Simulation summary

[PET-OMat-S (machine-learned potential)] trigonal CSi₂ (P3m1): mean atomic volume = 12.9 A^3/atom
[PET-OMat-S (machine-learned potential)] face-centered cubic barium: total energy with respect to the body-centered cubic phase = 11.27 meV/atom
[GGA-PBE] orthorhombic ZnCu (Pmma): lowest zone-center optical phonon frequency (negative if imaginary) = 57.81 cm^-1
[r²SCAN+rVV10] hexagonal ZrSeTe (P-6m2) (remark: doubtful): electronic density of states near the Fermi level (within about 0.2 eV) = 0.308 states/eV per atom
[PBE+D3] AsTe (Fm-3m), +2.4% uniaxial strain along [111], other dimensions held: strain-induced change in total energy = 3.776 meV/atom, uniaxial stress (+ tensile, − compressive) = 2.052 GPa
[GGA-PBEsol] TaNbC2 (Pmm2): electronic density of states near the Fermi level (within about 0.2 eV) = 0.808 states/eV per atom, Fermi velocity averaged over the Fermi surface = 3.543 10⁵ m/s, Voigt–Reuss–Hill shear modulus = 126.6 GPa, Young's modulus (Voigt–Reuss–Hill average) = 332.9 GPa, Hill-averaged Poisson ratio = 0.315, longitudinal sound velocity vl (polycrystalline) = 6.550 km/s
[HSE06@PBE] tetragonal BaCdPF (P4/nmm), (001) biaxial strain, ε = +4.5%: computed lowest direct bandgap = 1.458 eV
[r²SCAN+D3(BJ)] trigonal ordered In₀.₁₂₅Ga₀.₈₇₅Se₀.₈₇₅S₀.₁₂₅ (P3m1), shear strain of +1.5% between the [1-100] and [0001] directions: reciprocal of the direction-averaged inverse hole effective mass = 0.352 m_0, strain-induced change in total energy = 0.157 meV/atom, shear stress = 0.146 GPa
[GGA-PBE] orthorhombic Ba₂TiRuO₆ (Amm2) (remark: doubtful): largest local spin magnetic moment μ_spin = 0.453 μ_B
[GGA-PBEsol] GaB2N2P (P3m1), at 4 GPa: a-axis length = 2.985 Å, c lattice constant = 7.385 Å, crystallographic density Dx = 4.380 g/cm^3, average nearest-neighbor distance = 1.738 Å, smallest first-neighbour distance of nitrogen = 1.552 Å, longest N bond length in the first coordination shell = 1.944 Å
[GGA-PBE] Ti5Nb (Pmmm), +2.4% biaxial strain in the (010) plane, other dimensions held (remark: doubtful): strain-induced change in total energy = 12.83 meV/atom
[GGA-PBE] WZ indium phosphide: computed electronic band gap = 0.50 eV; vs observed: InP (P63mc): band gap = 1.42 eV (nanostructure, 300 K, photoluminescence)
[GGA-PBEsol] Sc3AlN4 (R-3m): a-axis length = 3.100 Å, c lattice constant = 30.21 Å, crystallographic density Dx = 4.317 g/cm^3, average nearest-neighbor distance = 2.176 Å, smallest first-neighbour distance of scandium = 2.213 Å, longest Sc bond length in the first coordination shell = 2.216 Å
[GGA-PBE] FeNiP (Pm), +1% biaxial strain in the (010) plane (remark: doubtful): electronic density of states near the Fermi level (within about 0.2 eV) = 0.426 states/eV per atom, spin polarization ratio near the Fermi energy = -54.03 %
[GGA-PBEsol] trigonal Cd₂AsBr (P3m1), (0001) biaxial strain, ε = +0.5% (remark: without LO-TO splitting): maximum zone-center phonon frequency (no LO-TO splitting) = 206 cm^-1
[r²SCAN0] ilmenite-type manganese metastannate: computed electronic band gap = 3.60 eV
[SevenNet-l3i5 (machine-learned potential)] triclinic KMoS₂ (P-1) (remark: doubtful): bulk modulus B0 = 79 GPa
[LAK] Ru4Co3 (R3), at 10 GPa: computed electronic band gap = 0.00 eV
[PBE+D3(BJ)] trigonal WSSe (P-3m1), (0001) biaxial strain, ε = +3%: a-axis length = 3.312 Å, c lattice constant = 12.34 Å, crystallographic density Dx = 8.350 g/cm^3, average nearest-neighbor distance = 2.473 Å, smallest first-neighbour distance of tungsten = 2.435 Å, longest W bond length in the first coordination shell = 2.549 Å
[PW91] orthorhombic potassium arsenite (Pbcm), (100) biaxial strain, ε = +1%: strain-induced change in total energy = 0.979 meV/atom, mean in-plane stress (negative in compression) = 0.766 GPa
[HSE] AgPb₄O₄Cl, 2D sheet, in-plane εxx = εyy = +1%: VBM depth below vacuum = 6.43 eV
[HSE] rhombohedral ordered ScAl₀.₅Ga₀.₅O₃ (R3): computed electronic band gap = 6.22 eV
[PBE0] Pb2ZrTiO6 (P4mm): computed electronic band gap = 3.67 eV
[PET-OMAD-S (machine-learned potential)] tetragonal ordered Sc₀.₆In₀.₄N (I4/mmm): lowest zone-center optical phonon frequency (negative if imaginary) = 94.81 cm^-1
[r²SCAN] cubic V₃Co (Pm-3n) (remark: doubtful): electronic density of states near the Fermi level (within about 0.2 eV) = 0.629 states/eV per atom
[PBE+U] tetragonal BaCrO₂ (P4/mmm), (001) biaxial strain, ε = -1%: largest local spin magnetic moment μ_spin = 3.432 μ_B
[GGA-PBEsol] tetragonal Pb₃ZrHf₂O₉ (P4mm): reciprocal of the direction-averaged inverse hole effective mass = 0.570 m_0
[r²SCAN] trigonal BeCdNF (P3m1), at 5 GPa: electronic density of states near the Fermi level (within about 0.2 eV) = 0.166 states/eV per atom, Fermi velocity averaged over the Fermi surface = 1.928 10⁵ m/s
[GGA-PBE] orthorhombic ordered SrZr₀.₅Ti₀.₅O₃ (Pmm2): formation energy = -3.21 eV/atom
[GGA-PBEsol] hexagonal magnesium telluride (P6₃mc), +1% [11-20] uniaxial strain (remark: without LO-TO splitting): maximum zone-center phonon frequency (no LO-TO splitting) = 275 cm^-1
[HSEsol] Cu2H2OS (Pm), +0.8% biaxial strain in the (001) plane: computed lowest direct bandgap = 1.315 eV
[GGA-PBEsol] orthorhombic Mg₂CdO₃ (Immm), +3% biaxial strain parallel to (001), zero out-of-plane strain: average nearest-neighbor distance = 2.157 Å, smallest first-neighbour distance of cadmium = 2.290 Å, longest Cd bond length in the first coordination shell = 2.351 Å